Computed values

* triclinic Ga10AlInP10As2 in P1: PBE (remark: doubtful: it includes the strain energy of another functional's geometry) formation energy from the elements -0.24 eV atom⁻¹
* Mg3Ru2 in P4132: MACE-MPA-0 (machine-learned potential) formation energy from the elements -0.10 eV atom⁻¹
* Ga5AlN5P in P3m1: PBEsol+D3(BJ) (remark: doubtful: it includes the strain energy of another functional's geometry) formation energy from the elements -0.53 eV atom⁻¹
* trigonal CdZnSSe in P3m1: PBE formation energy from the elements -0.65 eV atom⁻¹
* monoclinic HfSi2N4 in Pm: LDA formation energy from the elements -1.43 eV atom⁻¹
* M'-YTaO4 in P2/c: r2SCAN (remark: doubtful: it includes the strain energy of another functional's geometry) formation energy from the elements -3.60 eV atom⁻¹; vs experiment: formation enthalpy = -2067 kJ/mol, or -3.571 eV/atom (M' monoclinic, powder, 298 K, oxide melt solution calorimetry with literature oxide enthalpies)
* TiPtS3Te, two-dimensional (2D) nanosheet: PET-MAD-S 1.6 (machine-learned potential) formation energy from the elements -0.84 eV atom⁻¹
* beta-Pt2Si: rSCAN (remark: doubtful: it includes the strain energy of another functional's geometry) formation energy from the elements -0.63 eV atom⁻¹; vs experiment: Pt2Si (I4/mmm): formation enthalpy = -0.73719 eV/atom
* Ga3Al3AsP5 in Cm: AM05 (remark: doubtful: it includes the strain energy of another functional's geometry) formation energy from the elements -0.44 eV atom⁻¹
* GeSb2S2Te2 in R3m: PET-OMat-S (machine-learned potential) (remark: doubtful: it includes the strain energy of another functional's geometry) formation energy from the elements -0.11 eV atom⁻¹
* orthorhombic Co3Pt2Cu3Al8 in Pmm2: PBEsol formation energy from the elements -0.55 eV atom⁻¹
* 4H-SnS2, two-dimensional (2D) nanosheet, layer number N = 1: PBE+D3(BJ) formation energy from the elements -0.45 eV atom⁻¹
* trigonal MoSi2C3 in P3m1: PBEsol formation energy from the elements 0.03 eV atom⁻¹
* WSO6 in R-3: PBE formation energy from the elements -1.22 eV atom⁻¹
* tetragonal ScGe2NbO8 in I-4m2: PBEsol formation energy from the elements -2.41 eV atom⁻¹
* monoclinic ordered W0.5Mo0.5Te2 in P21/m: optB88-vdW (remark: doubtful: it includes the strain energy of another functional's geometry) formation energy from the elements -0.06 eV atom⁻¹
* Pb4SSe2Te, sheet: PBE formation energy from the elements -0.43 eV atom⁻¹
* orthorhombic NbWGe2Si2 in Amm2: PBE formation energy from the elements -0.24 eV atom⁻¹
* monoclinic ordered Ga0.25Al0.75As in Cm: r2SCAN (remark: doubtful: it includes the strain energy of another functional's geometry) formation energy from the elements -0.58 eV atom⁻¹
* monoclinic ordered Sn0.375Si0.625 in Cm: PBEsol (remark: doubtful: it includes the strain energy of another functional's geometry) formation energy from the elements 0.19 eV atom⁻¹
* orthorhombic In3Sb in Pmm2: PBE+SOC (remark: doubtful: it includes the strain energy of another functional's geometry) formation energy from the elements 0.07 eV atom⁻¹
* orthorhombic Mg3Al2S6 in Pnnm: PBE+D3(BJ) (remark: doubtful: it includes the strain energy of another functional's geometry) formation energy from the elements -1.36 eV atom⁻¹
* rhombohedral ordered In0.4Al0.6As in R3m: r2SCAN (remark: doubtful: it includes the strain energy of another functional's geometry) formation energy from the elements -0.50 eV atom⁻¹
* orthorhombic WMoGeSi3 in Amm2: PBEsol formation energy from the elements -0.41 eV atom⁻¹
* trigonal Ga2AlP2As in P3m1: PBE formation energy from the elements -0.46 eV atom⁻¹
* trigonal Si8GeC5Sn2 in P3m1: r2SCAN formation energy from the elements 0.62 eV atom⁻¹
* CoB in Pnma: PET-OMat-S (machine-learned potential) formation energy from the elements -0.38 eV atom⁻¹
* Sc6TaNbO14 in C2: MACE-MPA-0+D3(BJ) (machine-learned potential) formation energy from the elements -3.43 eV atom⁻¹
* InScN2 in P3m1: PET-OMAD-S (machine-learned potential) formation energy from the elements -0.89 eV atom⁻¹
* orthorhombic Cs2ZrPAs in Immm: PBE formation energy from the elements -0.28 eV atom⁻¹
* monoclinic Te5Se in C2: PBE+D3(BJ) formation energy from the elements 0.00 eV atom⁻¹
* WMoB4 in R3m: PBE formation energy from the elements -0.41 eV atom⁻¹